LDA predicts that monoclinic Au2GaTe3 in Cc (remark: doubtful: it includes the strain energy of another functional's geometry) has a formation energy of 0.05 eV per atom.
HSE12s predicts that orthorhombic Fe3MnPtNi7 in Pmmm (remark: doubtful: the cell isn't fully relaxed) has a density of states within about 0.4 eV of the Fermi level of 0.337 states/eV per atom, a spin polarisation near the Fermi level of -36.82 % and a largest spin moment on one atom of 4.378 μB.
r2SCAN gives cubic Zn3PbTe4 in Pm-3m a density of 7.136 g/cm³, a mean distance to the nearest neighbour of 2.984 Å, a lattice constant a of 5.969 Å and a mean distance from the Zn site to its 6 nearest neighbours of 2.984 Å.
HSE06 predicts that cubic Re3Ir in Pm-3m (+2% biaxial strain in (001), no Poisson relaxation) has a density of states within about 0.2 eV of the Fermi level of 0.521 states/eV per atom, a mean Fermi velocity of 7.536 10⁵ m/s, an energy relative to the unstrained cell of 29.34 meV/atom and a mean in-plane stress, positive in tension of 16.31 GPa.
PBEsol predicts that tetragonal BaCo6As2 in P4/mmm ((001) plane strained biaxially by +1.6%) has a strain normal to the (001) plane of -2.244 %.
PBEsol gives orthorhombic BaIrO2 in Cmcm a density of states within about 0.2 eV of the Fermi level of 0.392 states/eV per atom.
r²SCAN+D4+SOC gives triclinic C10H6Te2 in P-1 an electron effective mass of 1.86 electron masses.
SCAN gives PbGeSi in P-3m1 a theoretical band gap of 0.00 eV.
HSE06+D3 gives triclinic C30H12O4 in P-1 (P = 2 GPa) a lattice constant a of 8.707 Å, a lattice constant b of 9.183 Å, a lattice constant c of 11.53 Å, a density of 1.798 g/cm³, a mean distance to the nearest neighbour of 1.210 Å and a shortest distance from H to its first shell of neighbours of 1.075 Å. Experimentally, C30H12O4 (P-1) has a = 9.009, b = 9.437, c = 12.056 Å (single crystal, 298 K, synchrotron single-crystal X-ray diffraction, on the paper's own axes).
CHGNet 0.3.0 (machine-learned potential) predicts that cubic CoNi5O8 in F-43m ((111) plane strained biaxially by -2%) has an energy relative to the unstrained cell of 3.274 meV/atom and a mean in-plane stress, positive in tension of -2.936 GPa.
HISS predicts that tetragonal SrPd2Pb2 in P4/nmm has a density of states within about 0.2 eV of the Fermi level of 0.429 states/eV per atom.
AM05 predicts that trigonal TiNb3C2P2 in P3m1 has a density of states within about 0.2 eV of the Fermi level of 0.274 states/eV per atom.
r2SCAN gives Re2Sn2S7Se in P3m1 (remark: doubtful: it includes the strain energy of another functional's geometry) a formation energy of -0.33 eV per atom.
SevenNet-0 (machine-learned potential) predicts that cubic BaSi2 (barium disilicide) in P4332 ((001) plane strained biaxially by -1.5%) has a lowest optical phonon at the zone centre (negative if imaginary) of 34.51 cm⁻¹.
HSE06 gives tetragonal Pb2CdTe3 in I4/mmm a bulk modulus of 42 GPa.
SevenNet-l3i5 (machine-learned potential) predicts that tetragonal Rb2CaCl2Br2 in I4/mmm has a bulk modulus of 17 GPa.
HSE12 gives monoclinic C2H6Zn in P21/c a theoretical smallest direct gap of 6.111 eV.
r2SCAN gives tetragonal NdScSb in I4/mmm a magnetic moment of 1.68 μB per atom.
PET-MAD-S 1.6 (machine-learned potential) gives LiAuSe in Cmcm a bulk modulus of 25 GPa.
PBEsol+SOC gives CoPd in R-3m a density of states within about 0.2 eV of the Fermi level of 1.085 states/eV per atom, a largest spin moment on one atom of 1.879 μB and a largest orbital moment on one atom, in size of 0.101 μB. As measured, CoPd (alloy, Fm-3m) has an ordered moment of 2 μB (for Co, neutron diffuse scattering).
PET-OMat-S (machine-learned potential) gives orthorhombic Ni3Fe2Co in Amm2 a lowest optical phonon at the zone centre (negative if imaginary) of 92.74 cm⁻¹.
r²SCAN+SOC gives orthorhombic SrSnS3 in Cmcm a hole mass (harmonic mean over directions) of 0.601 m_e.
PET-MAD-S 1.6 (machine-learned potential) predicts that orthorhombic Zr3Co4Si4 in Immm has a volume of 14.0 Å³ per atom.
mBEEF predicts that orthorhombic La2Pd in Pnma has a theoretical band gap of 0.00 eV.